Within DFT-r2SCAN, AgWO3 (No. 221) is found to have a density of 9.54 g/cm³, an energy above competing phases of 242 meV/atom, a cohesive energy of 5.48 eV/atom and a states at Fermi level of 0.22 per eV per atom.

Within a fit to the RPA's screening (on r2SCAN's bands), CsKAs (No. 166) is found to have an inverse range of the screening of 1.08 Å⁻¹.

Within r2SCAN+U, Cu2AlO4 (No. 10) is found to have a shear modulus of 49 GPa and a Young's modulus of 118 GPa.

InSbSeS2 (No. 160) was studied in r2SCAN+rVV10, where its volume equals 24.4 Å³/atom.

Within DFT-r2SCAN, Pa3Ru2RhSn3 (P-62m) is found to have a density of 11.91 g/cm³, an energy above competing phases of 2 meV/atom, a cohesive energy of 5.84 eV/atom and a states at Fermi level of 0.88 per eV per atom.

Cu2ZnIn2S5 (No. 8) was studied in strained cells' stresses (r2SCAN), where its longitudinal modulus, as AMSET was given it equals 112 GPa.

Within DFT-r2SCAN, Dy6TeO12 (No. 14) is found to have a shear modulus of 74.9 GPa and a Young's modulus of 194 GPa.

Within DFT-r2SCAN, FeNi9 (No. 83) is found to have a largest atomic moment of 3.11 μB, a magnetisation of 1.03 T, a size of the spin polarisation at Fermi level of 72 % and a lead of parallel spins over the best other order of 44 meV per magnetic atom. Experiment gives Fe0.1Ni0.9 (alloy, Fm-3m) an ordered moment of 2.58 μB (polycrystal, for Fe, 298 K, disordered, neutron scattering) and a saturation moment per atom of 0.868 μB (5 K, SQUID magnetometry).

Within vdW-DF3-opt2, La2Ge3Te5Se5 (Pmn21) is found to have a density of 6.11 g/cm³, an energy above competing phases of 40 meV/atom and a states at Fermi level of 0.16 per eV per atom.

Within DFT-r2SCAN, chalcopyrite LiInTe2 (110) (No. 122) is found to have a surface energy of 0.34 J/m2.

rock-salt LaP (Fm-3m) (temperature: 900, bands: hse06, carriers: electrons, doping: 19) was studied in strained cells' stresses (r2SCAN), where its longitudinal modulus, as AMSET was given it equals 140 GPa.

Within vdW-DF-cx, 3R-WSe2 is found to have an energy of formation of -0.56 eV/atom. In experiments on WSe2 (P63/mmc), the formation enthalpy is -185.3 kJ/mol, or -0.6402 eV/atom (298 K).